Formula  Symmetry  System  Theory  Remark  Result  lab value
C5H8F4N2O  C2/c  +0.75% biaxial strain in the (001) plane  r²SCAN+D3(BJ)  doubtful  orientationally averaged effective hole mass (harmonic average) 8.582 mₑ  -
Ti₃Co₄Pt  R3̄m  -  rMS-RPBEl  -  heat of formation -0.46 eV per atom  -
GdAu₂ZnAl  Cmme  -  PBE+U  -  largest local magnetic moment (spin contribution) 6.960 Bohr magnetons  -
Os₄Au₅  I4/mmm  -  r²SCAN+rVV10  -  volume per atom 15.8 Å^3/atom  -
Mn2AlB2 MAB phase  Cmmm  -1.2% biaxial strain in the (100) plane  HISS  -  computed energy gap 0.00 eV  unstrained Mn2AlB2 (Cmmm): band gap 0 eV (metallic, no gap)
γ′-TiCo₃  -  +3% biaxial strain in (110), no Poisson relaxation  DFT-PBEsol  -  computed energy gap 0.00 eV  -
K₃NaNb₄O₁₂  Im3̄m  -3.6% biaxial strain in (111), no Poisson relaxation  M11  -  computed energy gap 8.47 eV  -
SnGeSSe₃  P3m1  +2.4% biaxial strain parallel to (0001)  SevenNet-0+D3(BJ) (machine-learned potential)  -  energy relative to the unstrained structure 8.782 meV per atom; half-trace of the in-plane stress tensor (compression negative) 2.428 GPa  -
AuInGeSe2S2  C2  -  DFT-HSE06  -  volume per atom 24.8 Å^3/atom  -
Pd₆NiAl₂  Fmmm  -  SevenNet-0 (machine-learned potential)  doubtful: it relaxed to a cell whose proportions differ from the given one's by over 8%  lowest zone-center optical phonon frequency (negative if imaginary) 32.40 cm⁻¹  -
anti-CdI2-type Ti2O  P-3m1  -  GFN1-xTB (tight binding)  -  DOS within ~0.2 eV of E_F 2.315 states/eV per atom; average band velocity magnitude at E_F 0.795 10⁵ m/s  -
TlSe-type InGaTe2  I4/mcm  -2% biaxial strain in the (100) plane  DFT-r2SCAN  -  volume per atom 30.2 Å^3/atom  -
C₁₂H₁₁Cl₃CoN₆  P1̄  P = 1 GPa  rVV10  -  volume per atom 11.0 Å^3/atom  C12H11Cl3CoN6 (P-1) at ambient pressure: volume 11.87 Å³/atom (100 K, diffraction)
NTe  Cmcm  started as Cmcm  DFT (LDA)  -  B_0 49 GPa  -
La3Y2LuO9  P3m1  -2.25% biaxial strain in the (10-10) plane  DFT-r2SCAN  -  volume per atom 14.6 Å^3/atom  -
TiPdGe  P6̄2m  -  HSE12s  -  computed energy gap 0.00 eV  -
Cd3HgS3Te  P3m1  at 4 GPa  TPSSh  -  computed energy gap 0.18 eV  -
C₈H₂₆Al₂N₄  P1̄  P = 1.5 GPa  rVV10  -  conduction-band effective mass 1.08 mₑ  -
cubic perovskite BaBiO₃  -  P = 4 GPa  DFT (LDA)  -  R(589 nm) 5.948 %; 589 nm refractive index 1.627; Im(ñ) at 589 nm 0.135; 193 nm refractive index 2.387; Im(ñ) at 193 nm 1.290  -
La2Pd5PtSi  Cm  -  DFT-r2SCAN  -  heat of formation -0.96 eV per atom  -
AuAg  I4₁/amd  relaxed from I41/amd  PET-OMat-S (machine-learned potential)  -  elastic constant C44 33.82 GPa; Voigt-Reuss-Hill Poisson ratio ν_VRH 0.401; longitudinal sound speed in the polycrystalline material 3.172 km s⁻¹; speed of sound (shear waves, polycrystal) 1.288 km s⁻¹; Debye temperature from elastic constants 166.1 K  -
Zr₃Mo₅  Im3̄m  -  DFT-r2SCAN  -  density 8.854 g/cm3; ⟨d_NN⟩ 2.842 Å; lattice parameter a 6.562 Å; mean bond length between the Zr site and its 8 nearest neighbours 2.842 Å  -
C4H10Cl2N10Zn  C2/c  at 8 GPa  rVV10  doubtful  orientationally averaged effective hole mass (harmonic average) 6.188 mₑ  -
SNF₃  Pnma  P = 4 GPa  r²SCAN+D3(BJ)  -  conduction-band effective mass 0.76 mₑ  -